Simulation summary

formula	space group	system	theory	remark	mean atomic volume [Å³/atom]	expt.
Mo2S3Se	#44	+1.5% equibiaxial strain in (001)	GFN1-xTB (tight binding)	doubtful: it relaxed to a cell whose proportions differ from the given one's by over 8%	19	-
Bi2SbTe3	#164	-	DFT-r2SCAN	-	33	-
Sc3Fe20B6	#225	-	DFT-PBE	-	11	-
potassium hexabromoselenate (K2SeBr6)	#225	+0.5% equibiaxial strain in (001)	DFT-PBEsol	-	31	unstrained K2SeBr6 (Fm-3m): volume = 30.91 Å³/atom (diffraction)
RhCo3	#65	-	MACE-MPA-0 (machine-learned potential)	-	12	-
HgPbSSe	#160	-	DFT-PBE	-	26	-
CSi5	Imm2	at 2 GPa	DFT-PBEsol	-	16	-
Ho2CrAs2	#156	-	DFT-PBE	-	22	-
MgVO2S	P4/mmm	-	MACE-MPA-0 (machine-learned potential)	-	15	-
Ba3LaPb2	#71	-	DFT-PBEsol	doubtful	41	-
CuPt-ordered GaAlAs2	#160	+1.5% axial strain in the [0001] direction	GFN1-xTB (tight binding)	-	23	-
cubic dititanium carbide	-	-	PET-MAD-S 1.6 (machine-learned potential)	-	13	-
TiVO4	#7	-	PET-OMat-S (machine-learned potential)	-	11	-
TiSi3O8	#156	+2.4% axial strain in the [1-100] direction	rigid-ion Morse (force field)	-	19	-
Fe4Se3Te	#25	-1% equibiaxial strain in (001)	SevenNet-l3i5 (machine-learned potential)	-	16	-
kutnohorite CaMnC2O6	-	-	LDA+U	-	11	-